Calculated properties

Within r²SCAN, alpha-elemental tin (+1% biaxial strain in (110), no Poisson relaxation) is found to have a calculated band gap of 0.0 eV. Experimentally, unstrained Sn (α, Fd-3m) has a band gap of 0.0 eV (0 K).
SnGe2O6 (space group P-31m) was studied in HSE, where its calculated band gap equals 3.5 eV.
Within r²SCAN, ZrSc5C3 (space group Cm) is found to have a density of states N(E) averaged over approximately E<sub>F</sub> ± 0.4 eV of 0.631 states/eV per atom, a highest Γ-point phonon frequency of the simulation cell of 575.8 cm^-1 and an energy relative to the composition-weighted average of Sc<sub>2</sub>C and Zr<sub>2</sub>C in their R-3m forms of 0.365 meV atom⁻¹.
Within AM05, K<sub>3</sub>TeF (space group Pm-3m) is found to have an average volume per atom of 29 Å³/atom.
Pb<sub>2</sub>SnO<sub>4</sub> (space group P1) (+3% biaxial strain parallel to (001)) was studied in PBE0, where its calculated minimum direct energy gap equals 3.513 eV.
Within r²SCAN, gallium monophosphide (space group P4<sub>2</sub>/mnm) (remark: without LO-TO splitting) is found to have a maximum zone-center phonon frequency (no LO-TO splitting) of 400 cm^-1. Experiment gives GaP (zinc blende, F-43m) a highest zone-centre phonon of 367.3 cm⁻¹ (300 K, Raman scattering).
Within LAK, ZnMg3CsPAs2 (space group Pmm2) is found to have a directional harmonic mean hole mass ⟨1/m<sub>h</sub>*⟩⁻¹ of 0.504 m_0.
GePb<sub>3</sub>C<sub>3</sub>Sn (space group Cm) was studied in r²SCAN, where its average volume per atom equals 21 Å³/atom.
CaAu2AgZn2 (space group P-3m1) was studied in GGA-PBEsol, where its density of states N(E) averaged over approximately E<sub>F</sub> ± 0.2 eV equals 0.333 states/eV per atom, its Voigt–Reuss–Hill shear modulus equals 29.14 GPa, its VRH Young's modulus equals 77.48 GPa, its c<sub>11</sub> equals 156.1 GPa, its c<sub>12</sub> equals 90.39 GPa and its c<sub>13</sub> equals 53.17 GPa.
Pt<sub>4</sub>Co (space group I4/m) was studied in MACE-MPA-0 (machine-learned potential), where its compression modulus equals 254 GPa.
ordered CdS<sub>0.75</sub>Te<sub>0.25</sub> (space group Cm) ([100] axis strained by -1.5%, remaining dimensions unchanged) was studied in Stillinger-Weber (force field) (remark: without LO-TO splitting), where its maximum zone-center phonon frequency (no LO-TO splitting) equals 372 cm^-1.
Within LDA, Zn<sub>2</sub>TlLa<sub>3</sub> (space group P-3m1) (remark: doubtful: it includes the strain energy of another functional's geometry) is found to have an energy relative to the composition-weighted average of LaTl and LaZn in their Pm-3m forms of 23.08 meV atom⁻¹.
Within GGA-PBEsol, monoclinic gallium sesquioxide (+3% biaxial strain in (010), no Poisson relaxation) is found to have a static k value of 13. Experimentally, unstrained Ga2O3 (C2/m) has a static permittivity of 9.93.
Within PET-MAD-S 1.6 (machine-learned potential), SnZnAu2S3Te (space group Cm) is found to have a Voigt–Reuss–Hill shear modulus of 14.31 GPa, a VRH Young's modulus of 38.78 GPa, a VRH Poisson's ratio of 0.355, a polycrystalline longitudinal elastic wave velocity v<sub>l</sub> of 3.072 km s⁻¹, an isotropic aggregate V<sub>S</sub> of 1.457 km s⁻¹ and a θ<sub>D</sub> from the mean sound velocity of 167.6 K.
Within GGA-PBEsol, AuCuGa2O4 (space group P-6m2) (remark: doubtful: the gap is so narrow that the bands may be inverted) is found to have an electron band mass of 0.43 m_0.
Mn5Ge (space group P-3m1) was studied in r²SCAN, where its density of states N(E) averaged over approximately E<sub>F</sub> ± 0.2 eV equals 0.650 states/eV per atom, its electron spin polarization in an energy window around E<sub>F</sub> equals -35.69 % and its largest atomic spin magnetic moment equals 3.773 Bohr magnetons.
Within HISS, ZrTiC (space group R-3m) is found to have an average volume per atom of 15 Å³/atom.
Within PET-MAD-S 1.6+D3(BJ) (machine-learned potential), LaScTa2O8 (space group C2) (-3% biaxial strain in the (100) plane) is found to have a strain energy E<sub>s</sub> of 21.88 meV atom⁻¹ and a mean in-plane normal stress in the tension-positive convention of -10.10 GPa.
Within PET-OMat-S (machine-learned potential), Na2ZnSnSeS3 (space group Cm) is found to have an isotropic aggregate V<sub>S</sub> of 1.673 km s⁻¹ and a θ<sub>D</sub> from the mean sound velocity of 188.6 K.
HgSb<sub>2</sub>Te<sub>2</sub>Cl<sub>2</sub> (space group C2/m) was studied in GGA-PBEsol, where its calculated band gap equals 0.4 eV.
Within r²SCAN, PtTiSi (space group F-43m) is found to have a formation energy of -1.1 eV atom⁻¹.
Within GGA-PBEsol, Ta3WCN3 (space group Pm) (remark: doubtful) is found to have an intrinsic resistivity at 300 K of 21 μΩ·cm.
Ga<sub>4</sub>B<sub>2</sub>As<sub>3</sub>Sb<sub>3</sub> (space group P3m1) (+1.5% biaxial strain parallel to (0001)) was studied in r²SCAN, where its calculated band gap equals 0.0 eV.
ordered K<sub>0.5</sub>Li<sub>0.5</sub>I (space group Cmcm) was studied in GGA-PBEsol, where its average volume per atom equals 36 Å³/atom.